DFT results

GGA-PBEsol predicts that AgCu7 (space group Fm-3m) has a cell volume per atom of 12 Å³/atom. PET-OMat-S (machine-learned potential) predicts that Al₂InNSb₂ (space group Cm, no. 8) has a cell volume per atom of 24 Å³/atom. r²SCAN gives CoPtO₂ (space group R3̄m, no. 166) a cell volume per atom of 10 Å³/atom. GGA-PBEsol predicts that Sn₅Ir₂Ba (space group Immm, no. 71) has a cell volume per atom of 25 Å³/atom. PET-OMAD-S (machine-learned potential) gives Mo₄V₃ (space group R3̄, no. 148) a cell volume per atom of 14 Å³/atom. r²SCAN gives Zn₂TlI₅ (space group C2, no. 5) a cell volume per atom of 41 Å³/atom. HSE gives Mo₅W₂ (space group I4/mmm, no. 139) a cell volume per atom of 16 Å³/atom. GGA-PBEsol predicts that Al₃AuIn₃Ge₂ (space group P6̄2m, no. 189) (-1.2% biaxial strain in the (10-10) plane) has a cell volume per atom of 20 Å³/atom. GGA-PBEsol predicts that Al₂Co₃Nb₃ (space group R32, no. 155) has a cell volume per atom of 14 Å³/atom. PET-OMAD-S+D3(BJ) (machine-learned potential) predicts that delafossite silver indium oxide (-1% biaxial strain in the (11-20) plane) has a cell volume per atom of 14 Å³/atom. When unstrained AgInO2 (R-3m) is measured, the volume is 14.63 Å³/atom (diffraction). r²SCAN gives ordered HfZr₀.₂₅Ti₀.₇₅O (space group Cm, no. 8) (-1.6% biaxial strain in the (010) plane) a cell volume per atom of 14 Å³/atom. r²SCAN predicts that Sb2O5 (space group C2/c) has a cell volume per atom of 12 Å³/atom. Measurements on it find a volume of 11.37 Å³/atom (diffraction). AM05 gives AgMgRbTe₂ (space group I4̄m2, no. 119) a cell volume per atom of 32 Å³/atom. rev-vdW-DF2 predicts that N2Se3O (space group Cc) has a cell volume per atom of 19 Å³/atom. mBEEF predicts that NiAlPb (space group F-43m) has a cell volume per atom of 18 Å³/atom. PET-OMat-S (machine-learned potential) gives ZnSnSb2 (space group I-42d) a cell volume per atom of 33 Å³/atom.